compound	space group	system	measured	method	remark	result
ordered Sc<sub>0.25</sub>In<sub>0.25</sub>Al<sub>0.5</sub>N	P2/m	-	-	AK13	doubtful	hole conductivity effective mass (directional harmonic mean) 0.642 m₀
PtPdAgZn	Pmmm	-	-	DFT-PBEsol	-	V/N 15 Å³ per atom
NiSn	P6<sub>3</sub>/mmc	-	-	WC	-	lowest zone-centre optic mode frequency (negative when imaginary) 145.4 cm⁻¹
ordered Sn<sub>0.4</sub>Si<sub>0.4</sub>Ge<sub>0.2</sub>	R3m	-0.8% uniaxial strain along [0001]	-	PET-OMat-S (machine-learned potential)	-	strain energy 0.543 meV/atom; uniaxial stress (tension positive) -0.814 GPa
CdIn<sub>2</sub>SiO<sub>6</sub>	R3	-	-	DFT-PBEsol	-	m<sub>e</sub>* 0.20 m₀
TaRh2Ru	P4/mmm	-	-	hybrid DFT (HSE06)	-	D(E) averaged from about 0.2 eV below to about 0.2 eV above E<sub>F</sub> 0.478 states/eV per atom; average v<sub>F</sub> 6.459 10⁵ m/s
NiIr<sub>7</sub>	Fm-3m	-	-	BEEF-vdW	without LO-TO splitting	highest phonon wavenumber at q = 0 (without LO–TO splitting) 203 cm⁻¹
germanium(IV) oxide (GeO<sub>2</sub>)	Pna2<sub>1</sub>	-	GeO2 (rutile, P42/mnm): band gap = 4.68 eV (10 K, optical absorption)	DFT (r2SCAN)	-	calculated VBM–CBM gap 4.4 eV
ordered HgSe<sub>0.5</sub>Te<sub>0.5</sub>	R3m	-	-	rVV10	-	lowest zone-centre optic mode frequency (negative when imaginary) -41.32 cm⁻¹
D0c Pt<sub>3</sub>Al	-	-	-	DFT (LDA)	-	D(E) averaged from about 0.4 eV below to about 0.4 eV above E<sub>F</sub> 0.508 states/eV per atom
BaHgO2	P63/mmc	-	-	PET-OMAD-S (machine-learned potential)	-	κ<sub>l</sub>,avg (300 K) 6.603 W/(m·K); κ<sub>ph</sub>(300 K) perpendicular to the c axis 5.398 W/(m·K); κ<sub>L</sub> along the c axis at 300 K 9.015 W/(m·K); orientation-averaged phonon thermal conductivity at 300 K for isotopically pure material 6.639 W/(m·K)
L12 Pt<sub>3</sub>Mg	-	-	-	DFT (r2SCAN)	-	room-temperature resistivity 13 μΩ·cm
MoPt<sub>2</sub>Au<sub>2</sub>	P-3m1	-	-	DFT-PBEsol	-	lowest zone-centre optic mode frequency (negative when imaginary) 33.13 cm⁻¹
ordered ZnIn<sub>0.5</sub>Al<sub>1.5</sub>O<sub>4</sub>	R-3m	-	-	B3PW91	-	calculated minimum direct band gap 5.029 eV
RhCuAl	P-3m1	-	-	DFT-PBEsol	without LO-TO splitting	highest phonon wavenumber at q = 0 (without LO–TO splitting) 318 cm⁻¹
ordered Sc<sub>0.375</sub>In<sub>0.375</sub>Ga<sub>0.25</sub>N	P2/m	-	-	DFT-PBEsol	-	compression modulus 199 GPa
orthorhombic SrCuO<sub>2</sub>	-	-3% biaxial strain in the (010) plane, other dimensions held	-	DFT-PBEsol	-	strain energy 17.95 meV/atom; average in-plane stress (σ<sub>xx</sub> + σ<sub>yy</sub>)/2 (tensile > 0) -7.371 GPa
ZrPdAl<sub>2</sub>	Cmcm	-	-	DFT-PBEsol	-	elastic-constant Debye temperature T<sub>D</sub> 429.4 K
SrYAl3Ga	R3m	-	-	hybrid DFT (HSE06)	-	calculated VBM–CBM gap 0.0 eV
ordered AlP<sub>0.75</sub>As<sub>0.25</sub>	P-4m2	+2% biaxial strain in the (001) plane	-	DD-RSH-CAM	-	calculated VBM–CBM gap 2.1 eV
Hf<sub>2</sub>ZrS<sub>6</sub>	Cm	+2% uniaxial strain along [100]	-	vdW-DF	-	strain energy 2.550 meV/atom; uniaxial stress (tension positive) 1.766 GPa
La<sub>2</sub>NiCuC	P4/mmm	-	-	hybrid DFT (HSE06)	-	ΔH<sub>f</sub> -0.2 eV atom⁻¹
Cs<sub>2</sub>LiBiBr<sub>6</sub>	Fm-3m	-	-	DFT (r2SCAN)	-	V/N 35 Å³ per atom
Cu<sub>2</sub>CdSiSSe<sub>3</sub>	Cm	-	-	r2SCAN+rVV10	-	V/N 21 Å³ per atom